Calculated properties

Formula, Symmetry, System, Theory, Remark, Result, lab value
CuPdNi2Al2, No. 38, -, MACE-MPA-0 (machine-learned potential), -, lowest optical phonon at the zone centre (negative if imaginary) 108.4 cm⁻¹, -
CaRhFeAsP, No. 44, sheared by +2.25% between the [010] and [001] axes, r²SCAN, -, density of states within about 0.2 eV of the Fermi level 0.409 states/eV per atom; energy relative to the unstrained cell 0.898 meV/atom; shear stress 0.746 GPa, -
MoPt2Cd, No. 123, -, GGA-PBEsol, -, volume 15.8 Å³ per atom, -
BaPtSi3, No. 107, -, revTPSS, -, volume 19.2 Å³ per atom, -
CaLaGaSi, Amm2, -, PET-OMat-S (machine-learned potential), -, bulk modulus 52 GPa, -
MgCl2, -, sheet, PET-MAD-S 1.6 (machine-learned potential), without LO-TO splitting, highest zone-center phonon 390 cm⁻¹, -
C6H12N2O8, No. 2, -, DD-r2SCANH, -, theoretical band gap 7.93 eV, -
Ag2AlFeCl6I2, P1, spins ferromagnetic, PBEsol+U, -, largest spin moment on one atom 4.079 μB, -
Cd2Al2Te5, No. 164, -, r2SCAN+D3(BJ), -, electron effective mass 0.26 electron masses, -
Gd2Ti2O7, No. 12, -, r²SCAN, doubtful: it includes the strain energy of another functional's geometry, formation energy -3.59 eV per atom, Gd2Ti2O7 (Fd-3m): formation enthalpy = -3823 kJ/mol (high-temperature oxide melt solution calorimetry)
Zn3N2, Fmmm, -3.6% uniaxial strain along [001], GGA-PBEsol, doubtful: it relaxed to a cell whose proportions differ from the given one's by over 8%, volume 11.3 Å³ per atom, -
Pb3SnHgS5, R3m, -, OFR2, -, hole mass (harmonic mean over directions) 0.407 m_e, -